First-principles data

At the GGA-PBEsol level, an oxygen atom occupying a carbon lattice site (O_C) (next to 5 Hf and 1 Nb) in tetragonal C5 Hf4 Nb1 (I4/mmm) (10% O) shows a lattice constant a of 3.223 Å, a lattice constant c of 22.89 Å, a mean distance from the doped site to its 6 nearest neighbours of 2.318 Å and a change in volume per atom of -0.464 %.
At the r²SCAN+rVV10 level, monoclinic Ir1 Te2 (C2/m) shows a density of states within about 0.4 eV of the Fermi level of 0.234 states/eV per atom.
At the r²SCAN+rVV10+SOC level, a lead atom occupying an indium lattice site (Pb_In) (site 3 of 4) in monoclinic As2 Ga1 In4 Sb3 (Cm) (1 in 12) (remark: doubtful: it includes the strain energy of another functional's geometry) shows a substitution energy of 1.08 eV.
According to GGA-PBE, a lead atom occupying an aluminum lattice site (Pb_Al) (site 1 of 2) in trigonal Al2 As3 In1 (P3m1) (under -1% of biaxial strain in the (0001) plane ({111} on the underlying cubic axes), 1 in 8) has a substitution energy of 1.92 eV.
At the r²SCAN level, Hf2Zr2CN3 (R3m) shows a density of states within about 0.2 eV of the Fermi level of 0.276 states/eV per atom.
According to r²SCAN, Zr3Ru3VSi2 (P-62m) has an energy of formation of -0.77 eV/atom.
At the GGA-PBEsol level, the orthorhombic As2 Ga3 P1(100) surface (Imm2) (5.9 Å film) shows a mean distance to the nearest neighbour of 2.379 Å, a distance between the film's outermost nuclei of 4.467 Å and a shortest distance between two atoms of 2.325 Å.
At the GGA-PBE level, tetragonal Al1 Ga1 In2 P4 (P4̄2m) (remark: doubtful) shows a mean electron mass of 0.11 m_e.
According to r²SCAN, the orthorhombic Ge1 Pt2 Si1(100) surface (Pmn2₁) (7.3 Å film) has a work function of 4.86 eV.
According to GGA-PBEsol, an aluminum atom occupying a germanium lattice site (Al_Ge) (site 2 of 2) in orthorhombic Ge1 O4 Si1 (Pmmm) (1 in 6) has a lattice constant a of 2.776 Å, a lattice constant b of 6.085 Å, a lattice constant c of 6.114 Å, a mean distance from the doped site to its 6 nearest neighbours of 1.864 Å and a change in volume per atom of -0.399 %.
At the GGA-PBEsol level, the orthorhombic Mg1 O3 Zn2(010) surface (Imm2) (9.7 Å film) shows an ionization energy of 6.20 eV.
At the HSE06@PBE level, the trigonal Al1 Ga1 N2(112̄0) surface (P3m1) (9.4 Å film) shows a calculated band gap of 3.61 eV.
At the GGA-PBEsol level, rhombohedral Ga1 In1 Se1 Te1 (R3m) (remark: doubtful: it includes the strain energy of another functional's geometry) shows an energy of formation of -0.40 eV/atom.
At the r²SCAN level, the orthorhombic Al3 Hf2(100) surface (Fdd2) (7.1 Å film) shows a work function of 3.96 eV.
According to HSE06@PBE, rhombohedral Bi₂Se₃ (R3̄m) has a calculated smallest direct gap of 0.494 eV. Experiment gives it a band gap of 0.27 eV (tetradymite, 298 K).
At the GGA-PBEsol level, an aluminum atom occupying a magnesium lattice site (Al_Mg) in tetragonal Cl4 Mg1 Zn1 (P4̄m2) (1 in 4) (remark: doubtful: it includes the strain energy of another functional's geometry) shows a substitution energy of 2.71 eV.
At the HSE level, an atomically thin sheet of trigonal Pt1 S2 (P3̄m1) (3 layers) shows a calculated band gap of 1.06 eV. In experiments on Pt1 S2 (P-3m1), the optical gap is 1.6 eV (nanostructure, 1 layer).
At the SevenNet-0 (machine-learned potential) level, monoclinic Hf1 O4 Zr1 (Pc) shows an energy of formation of -3.49 eV/atom.
According to GGA-PBEsol, a neutral Zn-on-Te antisite (next to 6 Mn) in Mn2ZnTe3 (P-3m1) (24-atom cell, from the pure elements) has a defect formation energy of 1.54 eV.
According to MACE-MPA-0 (machine-learned potential), an atomically thin sheet of In4 S1 Se2 Te1 has an energy of formation of -0.48 eV/atom.
At the r²SCAN level, the tetragonal C1 N1 Ti2(110) surface (P4/mmm) (8.6 Å film) shows a work function of 3.44 eV.
According to PBE0@PBE, orthorhombic Ge1 Te4 Zr1 (Cmc2₁) has a calculated band gap of 1.58 eV. When it is measured, the optical gap is 0.5 eV (roughly, an indirect gap, at room temperature, from a Tauc plot, on bulk flakes).
At the vdW-DF-C09 level, tetragonal In2 Te5 (I4/m) shows an elastic Debye temperature of 153.7 K.
At the DFT-LDA level, SnHfS3 (Pnma) shows a lattice constant a of 8.975 Å, a lattice constant b of 3.637 Å, a lattice constant c of 13.48 Å, a density of 5.939 g/cm³, a mean distance to the nearest neighbour of 2.518 Å and a shortest distance between two atoms of 2.486 Å. Experimentally, it has a = 9.139, b = 3.694, c = 13.875 Å (diffraction, on the paper's own axes) and a density of 5.578 g/cm³ (orthorhombic, calculated from X-ray cell).